Calculated properties

Within hybrid DFT (HSE06), TmMoO4 in C2/c (remark: 4f levels left out) is found to have a calculated energy band gap of 1.49 eV. C4H12BKO12Sr in P1 was studied in hybrid DFT (HSE06), where its calculated energy band gap equals 6.18 eV. ZnTiV(PO4)3 in Cc, No. 9 was studied in hybrid DFT (HSE06), where its calculated energy band gap equals 2.58 eV. Rb2LiYCl6 in Fm-3m, No. 225 was studied in hybrid DFT (HSE06), where its calculated energy band gap equals 6.35 eV. Ag2HfBr6 in R-3 was studied in hybrid DFT (HSE06), where its calculated energy band gap equals 3.61 eV. CsBrO3 in R3m, No. 160 was studied in hybrid DFT (HSE06), where its calculated energy band gap equals 5.63 eV. Within DFT (r2SCAN), Ga2Al3O8 in C2/m, No. 12 is found to have a calculated energy band gap of 0.00 eV. Zn2InTeO6 in C2/c, No. 15 was studied in hybrid DFT (HSE06), where its calculated energy band gap equals 0.90 eV. BaB2S4 in Cccm was studied in hybrid DFT (HSE06), where its calculated energy band gap equals 3.34 eV. Within r2SCAN+rVV10, Rb2Np2TiS6 in C2/m, No. 12 is found to have a calculated energy band gap of 0.00 eV. Within hybrid DFT (HSE06), YFe2CP in Cmcm, No. 63 is found to have a calculated energy band gap of 0.00 eV. Within r2SCAN+rVV10, RhIrCl6 in C2, No. 5 is found to have a calculated energy band gap of 1.61 eV. Within hybrid DFT (HSE06), C12H18BrNO3 in P21, No. 4 is found to have a calculated energy band gap of 4.43 eV. MoCr2Si6 in C222, No. 21 was studied in hybrid DFT (HSE06), where its calculated energy band gap equals 1.11 eV. Within hybrid DFT (HSE06), Cs3Pr2TbTe6 in C2/m (remark: 4f levels left out) is found to have a calculated energy band gap of 1.89 eV. Hf2SnC in R-3m, No. 166 was studied in DFT (r2SCAN), where its calculated energy band gap equals 0.00 eV. Within r2SCAN+rVV10, Na3OsCl8 in C222 is found to have a calculated energy band gap of 0.17 eV. Fr2NiPo2 in Immm, No. 71 was studied in hybrid DFT (HSE06), where its calculated energy band gap equals 1.16 eV. Cu2GeTe2 in C2/c, No. 15 was studied in r2SCAN+rVV10, where its calculated energy band gap equals 0.00 eV. PtSnS4 in P2/m, No. 10 was studied in hybrid DFT (HSE06), where its calculated energy band gap equals 1.78 eV. Ca2Au7In in P-4m2, No. 115 was studied in hybrid DFT (HSE06), where its calculated energy band gap equals 0.00 eV. Within DFT (r2SCAN), Ca2CuIn3 in Cm, No. 8 is found to have a calculated energy band gap of 0.00 eV. beta-BiB3O6 in P21/c was studied in hybrid DFT (HSE06), where its calculated energy band gap equals 5.44 eV. Measurements on BiB3O6 (C2) find a band gap of 4.55 eV (single crystal). Sc3ZrAl8 in R3m was studied in DFT (r2SCAN), where its calculated energy band gap equals 0.00 eV. Y3BiO6 in Cmc21 was studied in hybrid DFT (HSE06), where its calculated energy band gap equals 2.73 eV. In2Ge2O7 in Fd-3m, No. 227 was studied in GW (G₀W₀@r2SCAN), where its calculated energy band gap equals 3.44 eV. Experiment gives In2Ge2O7 (C2/m) a band gap of 4.43 eV. Within DFT (r2SCAN), ScAuIn2 in I4/mmm, No. 139 is found to have a calculated energy band gap of 0.00 eV. Within r2SCAN+rVV10, CaPu2I6 in C2/m, No. 12 is found to have a calculated energy band gap of 0.00 eV. MgCoO3 in P-1 was studied in hybrid DFT (HSE06), where its calculated energy band gap equals 2.81 eV. CoRuP in P4/nmm, No. 129 was studied in hybrid DFT (HSE06), where its calculated energy band gap equals 0.00 eV. FrK2Ga9 in I-4m2 was studied in DFT (r2SCAN), where its calculated energy band gap equals 0.26 eV. La3CoZn in C2/m, No. 12 was studied in DFT (r2SCAN), where its calculated energy band gap equals 0.00 eV.